Compound & Symmetry & Case & Functional & Remark & Result & expt. \\
\hline
alpha-elemental tin & Fd$\bar{3}$m & Li substitutional (LiSn), site fraction 1/32 & r2SCAN+rVV10 & - & density of states within about 0.4 eV of the Fermi energy 0.266 states/eV per atom & - \\
ZnBaP & C2/m & (1 0 0) surface plane, 11.4 Å slab & HSEsol+SOC & - & calculated smallest direct gap 1.011 eV & - \\
aluminium antimonide & F$\bar{4}$3m & - & SOGGA11 & doubtful & static relative permittivity 14.0 & static permittivity = 12.04 \\
Bi$_{2}$IrLiO$_{6}$ & R3 & Ge substituting for Bi (GeBi) (site 2 of 2), site fraction 1/6 & r²SCAN & - & density of states within about 0.4 eV of the Fermi energy 0.390 states/eV per atom & - \\
Mg$_{2}$GeSe$_{4}$ & I$\bar{4}$2m & (1 0 1) surface plane, 5.2 Å slab & TASK & - & electron affinity χ 3.45 eV & - \\
Au$_{5}$Ba$_{2}$Ge$_{3}$ & P$\bar{4}$m2 & neutral Au vacancy defect (VAu) (site 3 of 4), simulation box of 30 atoms & GGA-PBEsol & - & density of states within about 0.4 eV of the Fermi energy 0.410 states/eV per atom & - \\
MgZrIrAl & F-43m & - & vdW-DF-cx & - & electron effective mass 1.17 m0 & - \\
CuYBC & P4/nmm & (1 0 0) surface plane, 5.3 Å slab & GGA-PBEsol & - & work function 3.76 eV & - \\
Bi$_{3}$LuO$_{6}$ & R$\bar{3}$ & Cd substituting for Lu (CdLu) (site 1 of 2), site fraction 1/4 & r²SCAN & - & net magnetic moment of the simulation cell (spin only) 1 μ_B; largest local spin magnetic moment μ$_{spin}$ 0.050 μ_B & - \\
copper(II) molybdate-III & - & - & GGA-PBEsol & not the ground state; doubtful: two programs disagree under PBEsol & density of states within about 0.4 eV of the Fermi energy 0.228 states/eV per atom & - \\
BaCaZn2Sn2 & C2/m & - & vdW-DF3-opt1 & - & V/N 26.3 Å3/atom & - \\
Sc2Ni & Fd-3m & - & r²SCAN & - & a-axis lattice constant 12.06 angstrom & a = 12.12 Å (Ti2Ni type) \\
Zr2Ir3PtSi4 & P-4m2 & neutral Zr-on-Ir antisite (4-fold site), 40-atom cell & r²SCAN & - & density of states within about 0.4 eV of the Fermi energy 0.336 states/eV per atom & - \\
PbGeP2O8 & C2/c & - & HSE & - & calculated largest spacing between adjacent energy levels near the Fermi level 5.892 eV; calculated ε(lowest unoccupied) − ε(highest occupied) 5.892 eV & - \\
AlInPSb & P3m1 & - & r2SCAN50 & - & calculated largest spacing between adjacent energy levels near the Fermi level 2.814 eV; calculated ε(lowest unoccupied) − ε(highest occupied) 2.814 eV & - \\
ScAg3As2O7N & Cm & close pair & optPBE-vdW & doubtful: it includes the strain energy of another functional's geometry & binding energy E$_{b}$ of the defect pair (negative for attraction) -0.599 eV & - \\
strontium nickelate & P6$_{3}$mc & - & r2SCAN+rVV10 & - & V/N 11.7 Å3/atom & - \\
L12 InPt$_{3}$ & Pm$\bar{3}$m & Zn substituting for Pt (ZnPt), site fraction 1/24 & GGA-PBEsol & - & substitution energy -0.57 eV & - \\
PdZrSc$_{2}$ & P4/mmm & neutral Sc-on-Zr antisite defect (ScZr), 32-atom simulation cell, with respect to the elemental phases & PET-OMAD-S (machine-learned potential) & - & formation energy 0.08 eV & - \\
CuAgSc$_{4}$ & P4/mmm & - & GGA-PBEsol & - & C$_{13}$ 62.73 GPa; C$_{33}$ 94.83 GPa; C$_{44}$ 47.39 GPa; largest local spin magnetic moment μ$_{spin}$ 0.277 μ_B; Poisson's ratio (Voigt–Reuss–Hill average) 0.309; polycrystalline longitudinal sound velocity 4.907 km s⁻¹ & - \\
calcium metagermanate wollastonite & - & Se substituting for O (SeO) (site 8 of 9), site fraction 1/18 & MACE-MPA-0 (machine-learned potential) & - & substitution energy 3.84 eV & - \\
AgYSe$_{2}$ & P$\bar{3}$m1 & (10$\bar{1}$0) surface plane, 13.9 Å slab & GGA-PBEsol & - & electron affinity χ 4.32 eV & - \\
Lu2Cu2In & P4/mbm & - & BEEF-vdW & doubtful: it includes the strain energy of another functional's geometry & enthalpy of formation -0.34 eV per atom & - \\
ZrNi4Ga & F-43m & neutral Ni vacancy, 24-atom cell, from the pure elements & SevenNet-0 (machine-learned potential) & - & formation energy 1.00 eV & - \\
Ni$_{3}$Ge & I4/mmm & - & WC & - & density of states within about 0.2 eV of the Fermi energy 0.670 states/eV per atom; mean magnitude of the group velocity on the Fermi surface 3.625 10⁵ m/s & - \\
La2PdO2 & I4/mmm & - & GGA-PBEsol & - & V/N 19.9 Å3/atom & - \\
Ba$_{2}$PbSr$_{3}$B$_{2}$N$_{6}$ & I4mm & - & HSE & - & calculated energy band gap 1.50 eV & - \\
PdRb$_{2}$H$_{4}$ & P4$_{2}$/mnm & - & mBEEF & - & electron effective mass 1.01 m0 & - \\
Mo$_{9}$WGe$_{4}$Si$_{2}$ & P1 & - & optB88-vdW & - & density of states within about 0.4 eV of the Fermi energy 0.636 states/eV per atom & - \\
Zn$_{2}$Cu$_{7}$Sc$_{3}$ & R$\bar{3}$m & Ag substituting for Cu (AgCu) (7-fold site), 4.76% Ag-doped & vdW-DF2 & - & density of states within about 0.4 eV of the Fermi energy 0.736 states/eV per atom & - \\
SnAuLaCa & F$\bar{4}$3m & - & LC-ωPBE & doubtful & calculated largest spacing between adjacent energy levels near the Fermi level 3.397 eV; calculated ε(lowest unoccupied) − ε(highest occupied) 3.397 eV & - \\
Zr2TiIr2In3 & Amm2 & - & r²SCAN & - & V/N 19.4 Å3/atom & - \\